Compound  Symmetry  Case  observed  Method  Remark  Result
cubic C₄Hf₃Zr(311) slab  #221  -  -  DFT (r2SCAN)  -  surface energy 3.3 J/m2
cubic Tm(100) slab  #225  -  Tm (hcp, P63/mmc): work function = 3.12 eV (thermionic)  DFT (r2SCAN)  -  work function 2.7 eV
Heusler LiNi2Ge  Fm-3m  -  -  DFT (r2SCAN)  -  density 7.38 g/cm³; energy above competing phases 6 meV/atom; cohesive energy 4.01 eV/atom; states at Fermi level 0.59 per eV per atom
trigonal Ba₃HgMn₂O₂₄S₆(2-1-12) slab  #149  -  -  r2SCAN+U  -  ionization energy 6.8 eV
tetragonal Bi₃₁GdO₁₆SSe₃₁  #99  -  -  r2SCAN+rVV10  the magnetic order is undecided  largest atomic moment 6.95 μB; magnetisation 0.04 T; lead of parallel spins over the best other order 0.0 meV per magnetic atom
monoclinic CeLa₂O₁₀Ti₂Y  #6  -  -  DFT (r2SCAN)  -  calculated least direct gap 0.56 eV
orthorhombic Si₃Y₂  #63  -  -  DFT (r2SCAN)  -  density 4.35 g/cm³; energy above competing phases 44 meV/atom; cohesive energy 5.16 eV/atom; states at Fermi level 0.36 per eV per atom
orthorhombic Al₂As₂TeZn  #29  -  -  DFT (r2SCAN)  -  bulk modulus 65 GPa
orthorhombic K₂O₂Zn  #72  -  -  the study of doping limits (r2SCAN, against HSE06's band edges)  -  p-type doping limit above the valence-band top 0.09 eV; n-type doping limit below the conduction-band bottom 0.66 eV
trigonal GeH₂Si₄(01-14) slab  #164  -  -  r2SCAN+D4  may be polar  surface energy 1.0 J/m2
T′-CuLa₂O₄  -  ion: O, by: vacancy, directions: 3  -  r2SCAN+U (on a learned potential's structures, which DFT didn't relax again where its forces were small, with any size correction from that potential's own relaxations)  -  migration barrier for O by vacancies in all three directions 1.80 eV
hexagonal Ca₂Mg₆N₆Zn  #194  -  -  DFT (r2SCAN)  -  volume 13 Å³/atom
CuW8N12  P312  -  -  DFT (r2SCAN)  the magnetic order is undecided  net magnetic moment 0.0 μB/atom
orthorhombic Hf₃N₂Zr₅  #72  -  -  DFT (r2SCAN)  -  density 9.02 g/cm³; energy above competing phases 110 meV/atom; cohesive energy 6.44 eV/atom; states at Fermi level 0.83 per eV per atom
monoclinic FO₄Y₃  #12  -  -  hybrid DFT (HSE06)  -  calculated least direct gap 5.87 eV
triclinic S₃₉Si₂₀  #1  -  -  r2SCAN+rVV10  -  bulk modulus 31 GPa
monoclinic AsGa₂La₄N₅  #15  -  -  hybrid DFT (HSE06)  -  calculated band gap 1.5 eV
tetragonal Fe₂Mn₈V₉  #139  -  -  DFT (r2SCAN)  -  bulk modulus 98 GPa
CuMoO₄-III(111) slab  -  -  -  r2SCAN+U+rVV10  -  surface energy 0.6 J/m2
Ca2CdO3  C2/c  -  -  DFT (r2SCAN)  -  shear modulus 70 GPa; Young's modulus 177 GPa
tetragonal Ag₁₅Cd₈CuGe₈Se₃₂(101) slab  #81  -  -  DFT (r2SCAN)  -  surface energy 0.3 J/m2
wurtzite-derived N₃SbZn₂  -  -  N3SbZn2 (alloy, P63mc): band gap = 1.55 eV (film, 4.25 K, near-band-edge photoluminescence)  hybrid DFT (HSE06)  -  calculated band gap 0.9 eV
red lead (O₄Pb₃)  -  (110)-oriented surface  -  the study of adsorption in HSE06 (starting from r2SCAN's structures)  -  adsorption energy of OH by HSE06 1.99 eV
monoclinic O₆Te₂Zr  #14  -  -  r2SCAN, of the electrons alone, at long wavelengths  -  birefringence 0.239; refractive index 2.093
rhombohedral Li₈O₆Th  #148  -  -  DFT (r2SCAN)  -  shear modulus 55 GPa; Young's modulus 135 GPa
Mn2Co3Al  Cmmm  -  -  DFT (r2SCAN)  -  formation energy -0.3 eV/atom
orthorhombic MgSe₅Zn₄  #44  -  -  HSEsol  -  volume 22 Å³/atom
triclinic AlGeNi₄Si₂  #1  -  -  DFT (r2SCAN)  -  formation energy -0.4 eV/atom
CsSn9Se12S6  P-3m1  -  -  r2SCAN+rVV10  -  calculated band gap 0.0 eV
Ta4Si2Te5S3  P1  -  -  hybrid DFT (HSE06)  -  calculated band gap 0.3 eV
orthorhombic AlF₇Sn  #74  -  -  DFT (r2SCAN)  -  shear modulus 27 GPa; Young's modulus 66 GPa
orthorhombic CuFe₂HfInSb₂Ta₂(112) slab  #44  non-spin-polarized  -  DFT (r2SCAN)  may be polar  surface energy 2.0 J/m2